First-principles data

According to rev-vdW-DF2, Cd3SnS4 [Pm] (in the unit cell of SnGe3S4) has an avg. NN distance r_NN of 2.653 Å and an average Cd-site bond length (3 nearest neighbors) of 2.705 Å. According to PET-OMat-S (machine-learned potential), Al4CuRh [P4/mmm] has a bulk modulus B of 108 GPa. According to GFN1-xTB (tight binding), BN [F-43m] ((001) biaxial strain, ε = -2%) (remark: without LO-TO splitting) has a top zone-centre optical mode of 1046 cm-1. As measured, unstrained BN (zinc blende (cubic), F-43m) has a highest zone-centre phonon of 1056 cm⁻¹ (Raman scattering). At the r²SCAN level, TaSiC2 [P63mc] (remark: doubtful: it includes the strain energy of another functional's geometry) shows an E_form of -0.01 eV atom⁻¹.